zinc-blende ZnSe (F-43m), -3% uniaxial strain along [001]
functional: r²SCAN+D3(BJ)-ATM
V/N: 22 Å³/atom
experiment: unstrained ZnSe (F-43m): volume 22.55 Å³/atom (diffraction)

WAl3 (P4/mmm)
functional: DFT (PBEsol)
V/N: 16 Å³/atom

MoVP2 (Pmm2, No. 25), 1/1 superlattice
functional: r2SCAN meta-GGA
V/N: 14 Å³/atom

InPdLi2 (F-43m, No. 216)
functional: r2SCAN meta-GGA
V/N: 16 Å³/atom

Sn2CuAuPt4 (Amm2, No. 38)
functional: r2SCAN meta-GGA
V/N: 16 Å³/atom

In3BP3As (R3m, No. 160)
functional: DFT (PBEsol)
V/N: 23 Å³/atom

Ca3NAs (P6_3/mmc, No. 194)
functional: PET-MAD-S 1.6 (machine-learned potential)
V/N: 22 Å³/atom
experiment: Ca3NAs (Pnma): volume 21.54 Å³/atom (diffraction)

BiYNa2Te2Se2 (P2/m, No. 10)
functional: r2SCAN meta-GGA
V/N: 30 Å³/atom

ordered Cd0.5Zn0.5SiAs2 (I-4, No. 82), +1% biaxial strain parallel to (100)
functional: DFT (PBEsol)
V/N: 23 Å³/atom

Ba5Sb4 (Cmce, No. 64)
functional: PET-OMAD-S (machine-learned potential)
V/N: 40 Å³/atom

Ni5Sn (R32)
functional: r2SCAN meta-GGA
V/N: 12 Å³/atom

dhcp copper
functional: PET-MAD-S 1.6 (machine-learned potential)
V/N: 11 Å³/atom
experiment: Cu (Fm-3m): volume 11.81 Å³/atom (diffraction)

Cd3Pt2 (P-3m1, No. 164)
functional: HSE06 hybrid DFT
V/N: 20 Å³/atom

Al3NiTa2 (R-3m, No. 166)
functional: DFT (PBEsol)
V/N: 14 Å³/atom

Pd5Hf (Cmmm, No. 65)
functional: r2SCAN meta-GGA
V/N: 16 Å³/atom

Sn5Ge2Si3 (Imm2)
functional: PET-MAD-S 1.6 (machine-learned potential)
V/N: 28 Å³/atom

ordered In0.75Al0.25P0.75Sb0.25 (Pmm2, No. 25), +2% biaxial strain parallel to (100)
functional: revTPSS
V/N: 27 Å³/atom

CdPb4STe4 (R-3m, No. 166), at 2 GPa
functional: HSE06 hybrid DFT
V/N: 30 Å³/atom

ZrCuP2 (P4/nmm, No. 129)
functional: r2SCAN meta-GGA
V/N: 15 Å³/atom

ordered AlTe0.75Se0.25At (P1, No. 1), at 0.5 GPa
functional: r²SCAN+D3(BJ)
V/N: 36 Å³/atom

Sn2Al3RuTi3 (P-62m, No. 189)
functional: r2SCAN meta-GGA
V/N: 18 Å³/atom

AuTiZr2 (P4/mmm, No. 123), +1.6% biaxial strain parallel to (100)
functional: EAM (force field)
V/N: 21 Å³/atom

CrRbS2 (R3m, No. 160), -1% biaxial strain parallel to (10-10)
functional: DFT-LDA
V/N: 20 Å³/atom

TaScBa2O6 (P4/mmm, No. 123)
functional: SOGGA
V/N: 14 Å³/atom

SnSbAs2 (Cm, No. 8)
functional: DFT (PBEsol)
V/N: 24 Å³/atom

Al2GaP2N (Imm2, No. 44)
functional: HSE06 hybrid DFT
V/N: 17 Å³/atom

MnNb4 (I4/m, No. 87), +2% biaxial strain parallel to (001)
functional: r²SCAN+rVV10
V/N: 17 Å³/atom

ordered Mg0.6Zn0.4O (I4/mmm, No. 139)
functional: PET-OMAD-S (machine-learned potential)
V/N: 10 Å³/atom

Ba2MgS2Br2 (I4/mmm)
functional: PBEsol+D3(BJ)
V/N: 27 Å³/atom

quaternary Heusler MnCoNiSn (F-43m), +0.5% biaxial strain in the (001) plane
functional: HSE06 hybrid DFT
V/N: 14 Å³/atom

MoPbF6 (R-3, No. 148)
functional: r2SCAN meta-GGA
remark: doubtful: it relaxed to a cell whose proportions differ from the given one's by over 8%
V/N: 17 Å³/atom

Zr2CO (R-3m, No. 166), [0001] axis strained uniaxially by -1%
functional: AM05
V/N: 12 Å³/atom